| Crystal | Symmetry | Case | Method | Result | expt. |
|---|---|---|---|---|---|
| AgGaTeS | Cc, #9 | - | r²SCAN+rVV10 | volume 25.3 Å³ per atom | - |
| MgZrO₃ (magnesium zirconium trioxide) | R3c, #161 | N interstitial defect | r²SCAN, against HSE06's band edges | defect's donor level, below the conduction-band bottom 4.03 eV; defect's acceptor level, above the valence-band top 3.32 eV; defect's deepest level, from the nearer band edge 3.14 eV | - |
| Ba2TbSbO6 | Fm-3m | - | r²SCAN (on a learned potential's structures, which DFT didn't relax again where its forces were small, with any size correction from that potential's own relaxations) | migration barrier for interstitial Cu along the easiest path 1.375 eV | - |
| Ag2CdGeS4 | I-4 | - | HSE06 hybrid DFT | computed band gap 1.97 eV | Ag2CdGeS4 (Pna21): optical gap = 2.32 eV (at an unstated temperature, by diffuse reflectance spectroscopy) |
| BaZn11 | I41/amd | - | r2SCAN meta-GGA | formation energy -0.20 eV per atom | - |
| silver zinc gallium selenide AgZnGaSe₃ | I4̄2d, #122 | (110) facet | r2SCAN meta-GGA | surface energy 0.35 J/m² | - |
| SrCuO2(O2) | P-1 | - | r²SCAN+U+rVV10 | volume 13.0 Å³ per atom | - |
| Th₅As₄Te | C2/m, #12 | - | r2SCAN meta-GGA | density 9.41 g/cm³; energy above competing phases 9 meV/atom; cohesive energy 5.87 eV/atom; states at Fermi level 0.66 per eV per atom | - |
| BaPtAs | P213 | (210) surface | r2SCAN meta-GGA | work function 2.96 eV | - |
| Pt (platinum) | Pm3̄m, #221 | no spin | r2SCAN meta-GGA | density 20.82 g/cm³; cohesive energy 5.66 eV/atom; states at Fermi level 1.668 per eV per atom | Pt (Fm-3m): density = 21.45 g/cm³ (pure); Pt (fcc, Fm-3m): cohesive energy = 565.3 kJ/mol (heat of sublimation) |
| intermetallic DyMnOs | Cmcm, #63 | (010) facet | r2SCAN meta-GGA | work function 3.21 eV | - |
| Ti₅SiSb₂ | I4/mcm, #140 | - | r2SCAN meta-GGA | bulk modulus 131 GPa | - |
| indium aluminum nitride InAl₂N₃ | Cmc2₁, #36 | neutral Al vacancy | r2SCAN meta-GGA | change of the net moment by a vacancy 3 μB | - |
| intermetallic Pd₂PtCd | Cmmm, #65 | - | r2SCAN meta-GGA | density 13.63 g/cm³; energy above competing phases 6 meV/atom; cohesive energy 4.02 eV/atom; states at Fermi level 0.60 per eV per atom | - |
| SrAlSiN₃ | P2₁, #4 | - | r²SCAN+rVV10 | density 4.21 g/cm³; energy above competing phases 1 meV/atom; cohesive energy 5.68 eV/atom | SrAlSiN3 (orthorhombic, Cmc21): density = 4.145 g/cm³ (calculated from X-ray cell) |
| yttrium cobalt silicide YCo₃Si₂ | P6/mmm, #191 | no spin | r2SCAN meta-GGA | formation energy -0.59 eV per atom | - |